DFT results

Within DFT-LDA, Al<sub>2</sub>CuSe<sub>3</sub>I [Cm, No. 8] (at 8 GPa) is found to have a volume of 21.3 Å^3/atom.

HgBr2 [Cmc21] was studied in r2SCAN+D3(BJ), where its volume equals 32.3 Å^3/atom. Measurements on HgBr2 (Cmc21) find a volume of 32.73 Å³/atom (diffraction).

RuMoP [P-62m, No. 189] was studied in hybrid DFT (HSE06), where its volume equals 13.3 Å^3/atom.

CdCu<sub>2</sub>SiSe<sub>2</sub>Te<sub>2</sub> [Fmm2, No. 42] was studied in BLYP, where its volume equals 28.4 Å^3/atom.

Within DFT (r2SCAN), lautite (CuAsS) is found to have a volume of 19.3 Å^3/atom. When it is measured, the volume is 19.37 Å³/atom (diffraction).

Within DFT (PBEsol), AuCuTlRbI<sub>4</sub> [C2, No. 5] is found to have a volume of 37.1 Å^3/atom.

Ni<sub>2</sub>PtZnN [P4/mmm, No. 123] was studied in hybrid DFT (HSE06), where its volume equals 11.3 Å^3/atom.

Within r2SCAN+SOC, CdHg2Zn2Se5 [I-4m2] (+1% biaxial strain in the (001) plane) is found to have a volume of 26.6 Å^3/atom.

Within DFT (r2SCAN), PtKO<sub>6</sub>I [P312, No. 149] (-0.75% biaxial strain in the (11-20) plane) is found to have a volume of 15.4 Å^3/atom.

Within DFT (r2SCAN), WLaBaNaO<sub>6</sub> [F-43m, No. 216] is found to have a volume of 15.7 Å^3/atom.

SnTaBa<sub>2</sub>O<sub>6</sub> [P4/mmm, No. 123] (-0.75% uniaxial strain along [110]) was studied in r2SCAN+SOC, where its volume equals 14.4 Å^3/atom.

YBiS2Se [P2/m] was studied in HSE06+D3(BJ), where its volume equals 25.5 Å^3/atom.

ruthenium monosilicide (RuSi) [F-43m, No. 216] was studied in PET-OMat-S (machine-learned potential), where its volume equals 18.8 Å^3/atom.

HfSn2GeO8 [Cmmm] was studied in DFT (PBEsol), where its volume equals 11.6 Å^3/atom.

Within DFT (r2SCAN), BaSr3SbBr5 [Imm2] (-0.8% biaxial strain in the (010) plane) is found to have a volume of 37.3 Å^3/atom.

Within hybrid DFT (HSE06), WV<sub>2</sub> [I4/mmm, No. 139] is found to have a volume of 13.9 Å^3/atom.

D1a Ni<sub>4</sub>W was studied in hybrid DFT (HSE06), where its volume equals 11.3 Å^3/atom. As measured, it has a volume of 11.67 Å³/atom (diffraction).

Within PET-OMat-S (machine-learned potential), CoNbSi<sub>2</sub> [P4/nmm, No. 129] is found to have a volume of 13.9 Å^3/atom.

Within DFT (PBEsol), FeAsF<sub>6</sub> [R-3, No. 148] (remark: not the ground state; doubtful: two programs disagree under PBEsol) is found to have a volume of 14.0 Å^3/atom.

Within optB88-vdW, Bi<sub>2</sub>SrBaCs<sub>2</sub> [P-4m2, No. 115] is found to have a volume of 53.8 Å^3/atom.

BaCuGe3 [I4mm] was studied in r2SCAN+SOC, where its volume equals 21.2 Å^3/atom.

Within hybrid DFT (HSE06), CdAg<sub>2</sub>SiSe<sub>3</sub>Te [Cm, No. 8] (+3% biaxial strain in the (100) plane) is found to have a volume of 28.3 Å^3/atom.

V<sub>3</sub>Ta<sub>2</sub>CN<sub>4</sub> [P3m1, No. 156] was studied in hybrid DFT (HSE06), where its volume equals 9.5 Å^3/atom.

zinc metatitanate (ZnTiO<sub>3</sub>) [Cmc2<sub>1</sub>, No. 36] was studied in SOGGA, where its volume equals 10.4 Å^3/atom.